compound	space group	case	method	formation energy from the elements [eV atom⁻¹]	measured
BaRuO₄	P2₁/c, monoclinic	-	DFT-r2SCAN	-1.8	-
CrNb3S6	P6322	-	DFT-r2SCAN	-1.3	-
Bi3SbTe6	P21/m	-	r²SCAN+rVV10	-0.2	-
tellurohauchecornite (BiNi₉TeS₈)	-	-	DFT-r2SCAN	-0.4	-
ordered Ba₀.₅Sr₀.₅Zn	R3m, rhombohedral	-	r²SCAN+rVV10	-0.2	-
NiₓCu₁₋ₓWO₄ (x = 0.375)	P2/c, monoclinic	chemically disordered alloy	r²SCAN+U	-1.8	-
ReGa3	P42/mnm	-	DFT-r2SCAN	-0.1	-
(BiₓSb₁₋ₓ)₂Te₃ (x = 0.3665)	R3̄m, rhombohedral	chemically disordered alloy	r²SCAN+rVV10	-0.2	-
NiAl0.233Sc0.767	Pm-3m	random alloy	DFT-r2SCAN	-0.5	-
BaMoₓNb₁₋ₓO₃ (x = 0.25)	Pm3̄m, cubic	chemically disordered alloy	r²SCAN+U	-3.1	-
Ge0.622Mg0.378Te	R3m	random alloy	r²SCAN+rVV10	-0.4	-
Sr₁.₅Ba₁.₅V₂O₈	R3̄m, rhombohedral	chemically disordered alloy	DFT-r2SCAN	-3.1	-
Zr₂.₈₇₅Rh₀.₁₂₅N₄	Pnma, orthorhombic	chemically disordered alloy	DFT-r2SCAN	-1.7	-
AgPtF6	P-1	-	DFT-r2SCAN	-1.5	-
Fe3B0.25C0.75	Pnma	random alloy	DFT-r2SCAN	0.1	-
ZnGeAs1.786P0.214	I-42d	random alloy	DFT-r2SCAN	-0.2	-
Cd₄TeSe₂S	I4̄2m, tetragonal	-	r²SCAN+rVV10	-0.7	-
MnₓMg₁₋ₓV₂O₆ (x = 0.214)	C2/m, monoclinic	chemically disordered alloy	r²SCAN+U	-2.5	-
Ag₂InAlSe₄	I4̄, tetragonal	-	r²SCAN+rVV10	-0.6	-
CrCoP	Pnma, orthorhombic	-	DFT-r2SCAN	-0.6	-
Co1.5Rh0.5Si	Pnma	random alloy	DFT-r2SCAN	-0.4	-
CaₓSr₁₋ₓSnO₃ (x = 0.25)	Pnma, orthorhombic	chemically disordered alloy	DFT-r2SCAN	-2.5	-
LuScS₂Cl₂	Pmm2, orthorhombic	-	r²SCAN+rVV10	-2.4	-
Ti0.75Hf0.25Si2	Cmcm	random alloy	DFT-r2SCAN	-0.5	-
La2Nd2H	P4/mmm	-	r²SCAN+rVV10	-0.2	-
O-form P₂O₅	-	-	DFT-r2SCAN	-2.1	formation enthalpy -3096 kJ/mol for P4O10 (orthorhombic, 298 K)
Cu₃AsS₀.₄₁₇Se₃.₅₈₃	I4̄2m, tetragonal	chemically disordered alloy	DFT-r2SCAN	-0.2	-
Ti5NbO12	C2/m	-	r²SCAN+U	-3.2	-
(LuₓSc₁₋ₓ)₂Si₂O₇ (x = 0.35)	C2/m, monoclinic	chemically disordered alloy	DFT-r2SCAN	-3.5	-
SmCuP₂	I4/mmm, tetragonal	-	DFT-r2SCAN	-1.0	-
Ti0.875Hf0.125O2	Pbca	random alloy	DFT-r2SCAN	-3.4	-
CuAu-ordered CuInS2	P-4m2	-	DFT-r2SCAN	-0.6	CuInS2 (I-42d): formation enthalpy -0.5744 eV/atom